Simulation summary

Crystal & Symmetry & Case & Method & Remark & Result & observed \\
\hline
La$_4$Rh$_3$Si & No. 25 & - & isotropic Eliashberg theory in r²SCAN & - & superconducting temperature by isotropic Eliashberg theory 1.4 K & - \\
Sc$_2$CI$_2$ & No. 166 & start: HSE06 & GW (G0W0@HSE06) & - & calculated band gap 1.1 eV & - \\
cubic diamond (carbon) & - & - & r²SCAN with the gap of HSE06, with independent particles & - & film's extinction coefficient k at 193 nm 0.00; film's refractive index n at 193 nm 2.69 & - \\
Ac5Pd2O12 & C2/m & - & r²SCAN & - & shear modulus 48 GPa; Young's modulus 128 GPa & - \\
MgMo$_2$O$_4$ & No. 227 & temperature: 300, mass of: Mg, mass: 91.2 & Boltzmann equation in r²SCAN+U, with Mg's mass set to 91.2 & - & mean width of the phonons, as a share of their frequency, at 300 K by the Boltzmann equation in r2SCAN+U, with one element's mass changed 0.65 %; share of the lattice thermal conductivity that is tunnelling between modes at 300 K by the Boltzmann equation in r2SCAN+U, with one element's mass changed 1.61 %; share of the heat-carrying phonons' scattering that is by four-phonon collisions at 300 K by the Boltzmann equation in r2SCAN+U, with one element's mass changed 3.2 %; free path beyond which half of the heat is carried at 300 K by the Boltzmann equation in r2SCAN+U, with one element's mass changed 99.1 nm & - \\
KNaSe & No. 62 & - & HSE & - & calculated least direct gap 3.11 eV; calculated band gap with spin-orbit coupling 3.01 eV & - \\
Sr$_3$SbBr$_3$ & No. 221 & - & HSE & - & calculated band gap 2.2 eV & - \\
LuMoC$_2$ & No. 166 & - & r²SCAN & - & net moment 0.0 μB/atom & - \\
GdSbTe3 & R3m & - & r²SCAN & - & density 6.30 g/cm³; energy above competing phases 35 meV/atom; cohesive energy 3.53 eV/atom & - \\
Ga$_2$SiS & No. 122 & temperature: 600, carriers: holes, doping: 19 & r²SCAN & - & mobility of holes at 600 K by AMSET along the second-best axis 22 cm²/(V s); share of polar phonons in the pure crystal's scattering of holes at 600 K 87 %; rate at which polar phonons scatter holes in the pure crystal at 600 K 87.8 per ps; mobility with 10¹⁹ holes per cm³ at 600 K by AMSET 17 cm²/(V s); conductivity with 10¹⁹ holes per cm³ at 600 K by AMSET 28 S/cm; peak power factor with holes at 600 K by AMSET along the best axis 55.2 μW/(cm K²) & - \\
Hf$_5$Al$_2$C$_3$ & No. 166 & - & r²SCAN+rVV10 & - & density 10.41 g/cm³; energy above competing phases 13 meV/atom; cohesive energy 7.30 eV/atom; states at Fermi level 0.24 per eV per atom & - \\
potassium hexafluorotitanate & No. 164 & - & r²SCAN+U+rVV10 & - & electrons' least distance to the next band, among the states near their edge 0.00 eV; electron mass in the lightest direction 23.41 mₑ; electron mass in the heaviest direction 42.35 mₑ; distance from the electrons' edge to the other spin's 0.00 eV; electrons' distance to the next band at their edge 0.06 eV; holes' least distance to the next band, among the states near their edge 0.00 eV & - \\
ordered Mg$_{0.5}$Hg$_{0.5}$Te & No. 122 & temperature: 300 & r²SCAN & - & lattice thermal conductivity in its best direction at 300 K by the Boltzmann equation in r2SCAN 0.82 W/(m K); mean lattice thermal conductivity with one isotope of each element at 300 K by the Boltzmann equation in r2SCAN 0.81 W/(m K); share of the heat-carrying phonons' scattering that is by four-phonon collisions at 300 K by the Boltzmann equation in r2SCAN 31.3 %; free path beyond which half of the heat is carried at 300 K by the Boltzmann equation in r2SCAN 53.4 nm; lattice thermal conductivity along a at 300 K by the Boltzmann equation in r2SCAN 0.80 W/(m K); lattice thermal conductivity along b at 300 K by the Boltzmann equation in r2SCAN 0.80 W/(m K) & - \\
Nb8V & I4/mmm & (107) surface & r²SCAN & - & surface energy 2.3 J/m2 & - \\
scheelite-type europium(II) molybdate & - & - & r²SCAN+U & - & shear modulus 39 GPa; Young's modulus 101 GPa & - \\
thallium(I) borohydride (110) surface & No. 137 & - & r²SCAN & - & surface energy 0.1 J/m2 & - \\
CuZnGaSe$_3$ & No. 8 & temperature: 600, bands: hse06, carriers: electrons, doping: 19 & r²SCAN's bands fitted to HSE06's (with spin-orbit coupling) & - & band gap of the bands used, in HSE06 with spin-orbit coupling 1.22 eV & - \\
Nd$_2$Ga$_2$Ge & No. 63 & - & r²SCAN & 4f moments left out; the magnetic order is undecided & largest atomic moment 0.15 μB; magnetisation 0.00 T; size of the spin polarisation at Fermi level 0.00 %; lead of parallel spins over the best other order 0.0 meV per magnetic atom & - \\
HoPt & No. 62 & - & r²SCAN & - & product of λ and the phonons' mean square energy in r2SCAN 34 meV²; logarithmic mean energy of the phonons that couple in r2SCAN 9.4 meV; depairing current density without defects 0.00 MA/cm² & - \\
monoclinic arsenic telluride & - & - & r²SCAN+D4 & - & net moment 0.0 μB/atom & - \\
ScInTe$_3$ & No. 160 & temperature: 300 & self-consistent phonons (a learned potential corrected by r²SCAN+rVV10, on DFT's structure as the potential relaxed it when warm) & - & lowest static frequency in the superlattice at 300 K by SCPH in a potential corrected to r2SCAN 19 cm⁻¹; static frequency of the softest mode that doubles the cell at 300 K by SCPH in a potential corrected to r2SCAN 19 cm⁻¹; static frequency of the lowest optical mode at Γ at 300 K by SCPH in a potential corrected to r2SCAN 28 cm⁻¹; static frequency of the lowest optical mode at Γ, if it's polar, at 300 K by SCPH in a potential corrected to r2SCAN 28 cm⁻¹; anharmonicity σ at 300 K by SCPH in a potential corrected to r2SCAN+rVV10 0.243; volume at 300 K by SCPH in a potential corrected to r2SCAN 33.30 Å³ per atom & - \\
Cs2SnP2 & Ibam & - & HSEsol & - & electronic permittivity 5.26; lowest optical vibration at Γ 37 cm⁻¹; highest vibration at Γ, with the longitudinal shift 341 cm⁻¹ & - \\
β-molybdenum diboride & - & - & r²SCAN & - & density 7.14 g/cm³; energy above competing phases -51 meV/atom; cohesive energy 6.45 eV/atom; states at Fermi level 0.30 per eV per atom & density 7.12 g/cm³ (rhomb); MoB2 (phase not stated): cohesive energy 446.1 kcal/mol (derived from formation enthalpy at 298 K) \\
Nb13Pd3 & R-3m & (10-14) surface & r²SCAN & - & surface energy 2.5 J/m2 & - \\
Zn$_3$Se$_2$S & No. 9 & - & r²SCAN+rVV10 & - & density 5.00 g/cm³; energy above competing phases 5 meV/atom; cohesive energy 3.13 eV/atom & - \\
cadmium oxide & No. 194 & - & HSE & - & volume 15 Å³/atom & CdO (Fm-3m): volume 12.94 Å³/atom (diffraction) \\
orthorhombic barium iodide & - & - & optB86b-vdW & - & volume 41 Å³/atom & volume 42.18 Å³/atom (diffraction) \\
CdSnF$_6$ & No. 148 & - & Boltzmann equation in the hybrid HSE06 & relaxed again to an a axis 8% longer than its try's & share of the lattice thermal conductivity that is tunnelling between modes in HSE06 at 300 K 27.74 %; ratio of the best direction's lattice thermal conductivity to the worst's at 300 K by the Boltzmann equation in HSE06 1.23; lattice thermal conductivity in its worst direction at 300 K by the Boltzmann equation in HSE06 1.12 W/(m K); mean width of the phonons, as a share of their frequency, in HSE06 at 300 K 7.6 %; mean lattice thermal conductivity at 300 K by the Boltzmann equation in HSE06 1.20 W/(m K) & - \\
BiNiSe & P213 & - & r²SCAN & - & shear modulus 46 GPa; Young's modulus 118 GPa & - \\
LiNiSnO$_4$ & No. 74 & - & r²SCAN+U & - & bulk modulus 115 GPa & - \\
Sr$_3$Au$_4$Sn$_4$ & No. 71 & - & r²SCAN & - & volume 27 Å³/atom & - \\
Tl$_2$Cd$_5$Se$_8$ & No. 119 & - & r²SCAN+rVV10 & - & lattice thermal conductivity in its best direction at 300 K by the Boltzmann equation in r2SCAN 2.64 W/(m K) & - \\